DFT-PBE predicts that In7 Pd3 in Im-3m, #229 has an atomic volume of 22.2 A^3/atom.

DFT-PBE gives CdI2-type VCl2 in P-3m1 an atomic volume of 24.8 A^3/atom.

DFT-r2SCAN gives Li3Al3O2(CN2)4 in P-3m1 an atomic volume of 9.2 A^3/atom.

DFT-PBE gives Cr1 H1 O2 Sr1 in P4/mmm, #123 an atomic volume of 11.1 A^3/atom.

DFT-r2SCAN predicts that B4 Ce2 Ru5 in Fmmm, #69 (no spin) has an atomic volume of 13.8 A^3/atom.

DFT-r2SCAN gives S3 Sb1 Tb1 in Cmc21, #36 an atomic volume of 23.6 A^3/atom.

r²SCAN+U gives Cu2Mn3O8 in R3m an atomic volume of 10.6 A^3/atom. In the lab, Cu2Mn3O8 (C2/m) shows a volume of 10.04 Å³/atom (diffraction).

PBE+U predicts that α-Sr2VO4 has an atomic volume of 13.7 A^3/atom. Experiment gives Sr2VO4 (I4/mmm) a volume of 13.22 Å³/atom (diffraction).

DFT-r2SCAN predicts that Gd2BeO4 in Cmc21 has an atomic volume of 12.4 A^3/atom.

DFT-r2SCAN predicts that CaAl2Si2-type BaMg2As2 has an atomic volume of 27.0 A^3/atom.

r²SCAN+U gives Fe3 O12 Sn1 Sr4 in R-3, #148 an atomic volume of 11.9 A^3/atom.

rev-vdW-DF2 predicts that PbFCl-type CaBrF has an atomic volume of 20.0 A^3/atom.

r²SCAN0 predicts that Be1 Cl2 in Pa-3, #205 has an atomic volume of 23.3 A^3/atom. Measurements on Be1 Cl2 (Ibam) find a volume of 22.58 Å³/atom (diffraction).

DFT-HSE06 predicts that Bi2 F7 Rb1 in Cmm2, #35 has an atomic volume of 18.8 A^3/atom.

DFT-r2SCAN gives TlSr2VO6 in P21/c an atomic volume of 13.1 A^3/atom.

DFT-PBE gives fluorite-type PtGa2 an atomic volume of 18.1 A^3/atom. As measured, it has a volume of 17.21 Å³/atom (diffraction).